Q: What does GGA-PBEsol give for silver(III) oxide (Fdd2) ((100) biaxial strain, ε = -3%)?
A: The volume is 11.9 Å³ per atom.
In the lab, unstrained Ag2O3 (Fdd2) shows a volume of 12.36 Å³/atom (diffraction).

Q: What does PET-OMAD-S (machine-learned potential) give for chalcopyrite silver aluminium selenide (I-42d)?
A: The volume is 24.1 Å³ per atom.
In the lab, it shows a volume of 23.83 Å³/atom (diffraction).

Task: estimate the HSE06+D3(BJ) result for TaSnS3Se (P3m1).
Answer: volume 20.3 Å³ per atom

Task: estimate the GGA-PBEsol result for zirconium silver germanide (ZrAgGe2) (P4/nmm).
Answer: volume 17.5 Å³ per atom

Task: estimate the r²SCAN result for Ti2RuPtGa2 (P-6m2).
Answer: volume 14.8 Å³ per atom

Q: What does GGA-PBEsol give for NiAs-type magnesium sulfide?
A: The volume is 17.5 Å³ per atom.
In the lab, MgS (Fm-3m) shows a volume of 17.61 Å³/atom (diffraction).

Q: What does SCAN+rVV10 give for W2MoS5Se (Cm)?
A: The volume is 18.5 Å³ per atom.

Task: estimate the TM result for magnesium aluminum oxide (MgAl3O) (Pm-3m).
Answer: volume 15.5 Å³ per atom

Q: What does GGA-PBEsol give for strontium peroxide (C2/c)?
A: The volume is 14.8 Å³ per atom.
In experiments on SrO2 (I4/mmm), the volume is 13.76 Å³/atom (diffraction).

Task: estimate the HSE result for AlB3NAs3 (Pm).
Answer: volume 13.8 Å³ per atom

Q: What does r²SCAN give for Sn3MgSe2Te2 (R3m)?
A: The volume is 28.7 Å³ per atom.

Q: What does r2SCAN+rVV10 give for TaV5Se4 (Cmmm)?
A: The volume is 16.9 Å³ per atom.

Q: What does r²SCAN give for Sn3GeSe4 (Cm) (0.5 GPa)?
A: The volume is 31.8 Å³ per atom.

Task: estimate the r2SCAN-L result for the V-Ni-Ga compound VNiGa2 (P4/mmm).
Answer: volume 12.9 Å³ per atom

Task: estimate the GGA-PBEsol result for Hf2CO (I41/amd).
Answer: volume 11.9 Å³ per atom

Task: estimate the GGA-PBEsol result for Cs2GeCl5I (I4mm) ((110) biaxial strain, ε = -0.75%).
Answer: volume 31.6 Å³ per atom